Formula	Space group	System	Functional	Energy of formation [eV per atom]	experiment
NiAuSn2Bi4	P3m1	no spin	r2SCAN+rVV10	-0.06	-
tetragonal O6 Pb2 Ti1	No. 136	-	r2SCAN+U+rVV10	-1.77	-
orthorhombic O4 Pd1 Sc2	No. 64	-	DFT (r2SCAN)	-2.83	-
Ag3(PF6)Te	R-3	-	DFT (r2SCAN)	-1.80	-
orthorhombic Mo1 O6 Pd1 Ru1	No. 48	-	DFT (r2SCAN)	-1.33	-
orthorhombic Fe1 Ge1 Li1 O4	No. 20	-	r2SCAN+U	-1.90	-
triclinic B1 Ga1	No. 2	-	DFT (r2SCAN)	0.08	-
monoclinic Cu1 Ge3 Ni3 Si1	No. 6	-	r2SCAN+rVV10	-0.20	-
triclinic Hf3 N5 Ti1	No. 2	-	DFT (r2SCAN)	-1.80	-
InZr2TiN5	Cmc21	-	DFT (r2SCAN)	-1.29	-
Mn2AlSn3Si3	I4/mmm	-	DFT (r2SCAN)	-0.08	-
orthorhombic Ge3 Hf1	No. 51	-	DFT (r2SCAN)	-0.15	-
tetragonal Cu2 O3 Sr1	No. 141	-	r2SCAN+U	-1.52	-
rhombohedral Mg1 N2 Sn1	No. 166	-	DFT (r2SCAN)	-0.43	-
rock-salt CsH	Fm-3m	-	r2SCAN+rVV10	-0.29	formation enthalpy = -54.19 kJ/mol (powder, 298.15 K, National Bureau of Standards evaluation of thermochemical measurements)
hexagonal As1 K2 Na1	No. 194	-	r2SCAN+rVV10	-0.52	-
cubic Cs1 Pa1 Te3	No. 221	-	HSEsol	-1.08	-
rhombohedral Bi12 Nb1 Rh3	No. 148	-	DFT (r2SCAN)	-0.03	-
Tl2Nb2O7 pyrochlore	-	-	DFT (r2SCAN)	-2.12	-
TiGe2N4	Pnma	-	r2SCAN+rVV10	-0.69	-
orthorhombic Be2 N2 O1 Si1	No. 26	-	DFT (r2SCAN)	-1.90	-
SrZnSb3	P21/m	no spin	DFT (r2SCAN)	-0.48	-
tetragonal ordered Ba0.5Ca0.5SnSb2	No. 124	-	DFT (r2SCAN)	-0.58	-
FeInTh2PO5	P4/nmm	-	DFT (r2SCAN)	-2.83	-